{"formula": "GeSb2Se2Te2", "case": "two-dimensional structure, +2% in-plane uniaxial strain perpendicular to the shortest lattice vector, other dimensions fixed", "xc": "rVV10", "computed band-gap energy [eV]": 0.25}
{"formula": "GeBiSb3Te7", "sg": "#156", "case": "biaxially strained by +1.5% in the (0001) plane, cell otherwise fixed", "xc": "PBE0@PBE", "remark": "doubtful: the step to a band edge, which was taken from another method's bands, may not hold here", "computed band-gap energy [eV]": 0.82}
{"formula": "CuC2N2S2", "sg": "#2", "case": "biaxial ε∥ = -1%, (010) plane", "xc": "PBE+D3(BJ)", "computed band-gap energy [eV]": 0.00, "lab value": "unstrained CuC2N2S2 (triclinic chain structure, P-1): band gap 1.3 eV (powder, diffuse reflectance)"}
{"formula": "Hf2TaNbN4", "sg": "#156", "case": "P3m1 configuration, 10% heteroatomic pairs", "xc": "DFT-PBEsol", "computed band-gap energy [eV]": 0.00}
{"formula": "LaYAl2O6", "sg": "#123", "xc": "DFT-r2SCAN", "computed band-gap energy [eV]": 3.64}
{"formula": "MgNi2O3", "sg": "#164", "xc": "DFT-PBEsol", "remark": "doubtful", "computed band-gap energy [eV]": 0.27}
{"formula": "Pb5Ge3O8", "sg": "#8", "case": "biaxial ε∥ = -1%, (010) plane", "xc": "rev-vdW-DF2", "computed band-gap energy [eV]": 0.74}
{"formula": "WMoN", "sg": "#109", "case": "under uniaxial strain of +2% in the [110] direction, other dimensions fixed", "xc": "DFT-PBEsol", "computed band-gap energy [eV]": 0.00}
{"formula": "TaLi2", "sg": "#65", "xc": "DFT-PBEsol", "computed band-gap energy [eV]": 0.00}
{"formula": "fcc copper", "xc": "PBE+D3(BJ)", "computed band-gap energy [eV]": 0.00, "lab value": "band gap 0 eV (a metal, no gap)"}
{"formula": "Nb2CN", "sg": "#123", "case": "biaxial ε∥ = +1%, (001) plane", "xc": "DFT (LDA)", "computed band-gap energy [eV]": 0.00}
{"formula": "La2YLuO6", "sg": "#6", "case": "ε_[001] = -3%, uniaxial", "xc": "DFT-PBE", "computed band-gap energy [eV]": 4.07}
{"formula": "ScCu3In2O6", "sg": "#12", "case": "biaxial ε∥ = +2.4%, (001) plane", "xc": "DFT-PBEsol", "computed band-gap energy [eV]": 0.98}
{"formula": "LaGaTe3", "sg": "#156", "xc": "GW (G0W0@PBE)", "computed band-gap energy [eV]": 0.58}
{"formula": "tetragonal lead titanium oxide", "sg": "#99", "xc": "DFT (LDA)", "remark": "doubtful: it relaxed to a cell whose proportions differ from the given one's by over 8%", "computed band-gap energy [eV]": 1.59}
{"formula": "Li4NbO4", "sg": "#87", "case": "ε_[100] = -3%, uniaxial", "xc": "DFT-PBEsol", "computed band-gap energy [eV]": 0.00}
{"formula": "tantalum(V) oxide", "sg": "#59", "case": "biaxial ε∥ = +0.75%, (010) plane", "xc": "DFT-PBE", "computed band-gap energy [eV]": 2.36, "lab value": "unstrained Ta2O5 (phase not stated): band gap 3.9 eV"}
{"formula": "hexagonal tripotassium antimonide", "xc": "PBEsol+SOC", "computed band-gap energy [eV]": 0.26, "lab value": "band gap 1.1 eV (hexagonal, n-type photocathode)"}
{"formula": "InAlSb2", "sg": "P3m1", "case": "+2% uniaxial strain along [11-20]", "xc": "GLLB-SC", "computed band-gap energy [eV]": 0.75}
{"formula": "lead difluoride", "sg": "#225", "case": "biaxial ε∥ = -1.5%, (111) plane", "xc": "HSE06@PBE", "computed band-gap energy [eV]": 5.65, "lab value": "unstrained PbF2 (CaF2 type, Fm-3m): band gap 5.0 eV (approximate)"}
{"formula": "CdCuO2", "sg": "P4/mmm", "case": "on the lattice of CaCuO2", "xc": "DFT (LDA)", "computed band-gap energy [eV]": 0.00}
{"formula": "HgZnBiBr", "sg": "#156", "xc": "DFT-PBEsol", "computed band-gap energy [eV]": 0.00}
{"formula": "YInAl2N4", "sg": "#160", "xc": "DFT-PBEsol", "computed band-gap energy [eV]": 1.15}
{"formula": "cadmium(II) oxide", "sg": "#136", "xc": "DFT-r2SCAN", "computed band-gap energy [eV]": 0.15, "lab value": "CdO (rocksalt, Fm-3m): band gap 0.84 eV (300 K, indirect)"}